| Formula | Symmetry | System | Functional | Volume [Å³ per atom] | experiment |
|---|---|---|---|---|---|
| SSeSi | P2_1/c, monoclinic | [001] axis strained uniaxially by -2% | HSE06+D3 | 25.9 | - |
| Mg6Pt5Rh | Cmmm, orthorhombic | [010] axis strained uniaxially by -3% | DFT-PBEsol | 15.1 | - |
| silver oxide | R-3m, rhombohedral | +3.6% (0001) biaxial strain | vdW-DF2 | 17.2 | unstrained Ag2O (Pn-3m): volume 17.98 Å³/atom (diffraction) |
| ordered In0.25Al0.75Sb0.625As0.375 | P3m1, trigonal | -0.5% (0001) biaxial strain | PET-OMAD-S (machine-learned potential) | 27.8 | - |